Calculated properties

formula & symmetry & case & expt. & method & result \\
\hline
rhombohedral double perovskite OsCrSr$_{2}$O$_{6}$ & - & - & saturation moment per atom 0.022 μB (polycrystal, 4.5 K, vibrating-sample magnetometry up to 35 T) & r2SCAN+U & magnetic moment 0.00 Bohr magnetons per atom \\
WSnO$_{5}$ & Pnna & - & - & r2SCAN+rVV10 & atomic volume 11.7 Å3/atom \\
LaMnAlO4 & P3 & - & - & r2SCAN+U & largest local moment 4.18 μ_B; volume magnetization μ$_{0M}$ 0.14 T; energy of the lowest non-ferromagnetic order relative to the ferromagnetic state -69.4 meV per magnetic atom \\
Al$_{2}$GaNi$_{4}$ & I4/mmm & - & - & DFT-r2SCAN & atomic volume 11.6 Å3/atom \\
BeB$_{2}$N$_{2}$ & R$\bar{3}$m & - & - & DFT-r2SCAN & theoretical band gap E$_{g}$ 2.35 eV \\
RhVS4 & Cm & - & - & r2SCAN+rVV10 & magnetic moment 0.00 Bohr magnetons per atom \\
ScC$_{3}$Bi$_{4}$ & P3 & - & - & r2SCAN+rVV10 & electronic DOS g(E$_{F}$) 0.17 per eV per atom \\
InAlB2O6 & C2/c & - & - & DFT-r2SCAN & shear elastic modulus 137 GPa; modulus of elasticity 344 GPa \\
theta-TaN & P-6m2 & no spin & TaN (hexagonal, P-62m): density 14.1 g/cm³ (directly measured, not X-ray density), cohesive energy 7.8 eV per atom (atomization enthalpy at 298 K, thermochemical cycle) & DFT-r2SCAN & volumetric mass density 15.03 g/cm3; cohesive energy E$_{c}$ 7.71 eV atom⁻¹; electronic DOS g(E$_{F}$) 0.027 per eV per atom \\
GeSe$_{3}$S & P$\bar{1}$ & - & - & r2SCAN+rVV10 & formation energy per atom -0.15 eV atom⁻¹ \\
ErRu3O9 & P-3m1, no. 164 & - & - & DFT-r2SCAN & atomic volume 12.6 Å3/atom \\
VB$_{4}$ & Pnnm & - & - & DFT-r2SCAN & atomic volume 7.8 Å3/atom \\
Bi$_{3}$PbPt$_{4}$HfY$_{3}$ & P$\bar{4}$3m & - & - & DFT-r2SCAN & shear elastic modulus 49 GPa; modulus of elasticity 127 GPa \\
AuZn$_{2}$SbO$_{6}$ & C2/m & - & - & r2SCAN+rVV10 & atomic volume 13.3 Å3/atom \\
AlGaAg$_{2}$Te$_{4}$ & I$\bar{4}$ & - & - & the RPA on formation and cohesion (on r2SCAN's orbitals) & energy of formation from the elements within the RPA -0.41 eV atom⁻¹; RPA cohesive energy 2.94 eV atom⁻¹ \\
TiCrCuO$_{4}$ & P4$_{1}$22 & - & - & r2SCAN+U & magnetic moment 0.00 Bohr magnetons per atom \\
orthorhombic CoLa$_{2}$O$_{4}$ & - & - & - & PBEsol+DMFT at 600 K, paramagnetic & largest instantaneous local magnetic moment along one axis from DMFT 2.86 μ_B; largest screened local moment along one axis from paramagnetic DMFT 2.80 μ_B; paramagnetic DFT+DMFT gap 1.7 eV \\
PtFe$_{2}$Li & F$\bar{4}$3m & - & - & DFT-r2SCAN & B$_{0}$ 135 GPa \\
Bi2SiTe5 & P-1 & - & - & r2SCAN+rVV10 & volumetric mass density 6.57 g/cm3; energy relative to the most stable decomposition products 37 meV per atom; cohesive energy E$_{c}$ 2.99 eV atom⁻¹ \\
HfSrF$_{6}$ & Fm$\bar{3}$m & - & - & DFT-r2SCAN & theoretical band gap E$_{g}$ 8.05 eV \\
AgF2 & P41212 & - & AgF2 (Pbca): ordered moment 0.7 μB (powder, for Ag, neutron diffraction) & DFT-r2SCAN & largest local moment 0.51 μ_B; volume magnetization μ$_{0M}$ 0.00 T; energy of the lowest non-ferromagnetic order relative to the ferromagnetic state -28 meV per magnetic atom \\
SrCa2In2N4 & Cmmm & - & - & DFT-r2SCAN & largest local moment 0.34 μ_B; volume magnetization μ$_{0M}$ 0.00 T; energy of the lowest non-ferromagnetic order relative to the ferromagnetic state -5 meV per magnetic atom \\
MgAl$_{2}$O$_{4}$ (magnesium aluminate) & I$\bar{4}$2m & - & MgAl2O4 (Fd-3m): electronic permittivity 2.95 (square of refractive index, labelled sodium D line) & DFT-r2SCAN & high-frequency dielectric constant 2.64; min. optical phonon freq. (Γ point) 281 cm⁻¹; highest phonon frequency at Γ with the non-analytical term correction 895 cm⁻¹ \\
In$_{3}$GdO$_{6}$ & C2 & - & - & DFT-r2SCAN & formation energy per atom -2.29 eV atom⁻¹ \\
MoO (molybdenum monoxide) & I4$_{1}$/amd & - & - & DFT-r2SCAN & atomic volume 12.1 Å3/atom \\
NaMn2NS & P4mm & - & - & DFT-r2SCAN & atomic volume 17.0 Å3/atom \\
ScF$_{3}$ (scandium fluoride) & P6/mmm & - & volume 17.69 Å³/atom (305 K, diffraction) & DFT-r2SCAN & atomic volume 17.9 Å3/atom \\
Sn$_{2}$LiN$_{3}$ & Cmc2$_{1}$ & (110) facet & - & DFT-r2SCAN & surface energy 1.33 J/m2 \\
VScFe$_{2}$O$_{6}$ & R3 & - & - & r2SCAN+U & atomic volume 10.5 Å3/atom \\
CsBC$_{2}$O$_{6}$ & I$\bar{4}$2d & - & - & DFT-r2SCAN & formation energy per atom -1.85 eV atom⁻¹ \\
BiGaO3 & Pmc21 & (100) surface & - & DFT-r2SCAN & surface energy 0.84 J/m2 \\
Ga$_{2}$TeSe & R3m & - & - & a fit to the RPA's screening (on r2SCAN's bands) & inverse range of the dielectric screening 1.17 Å⁻¹ \\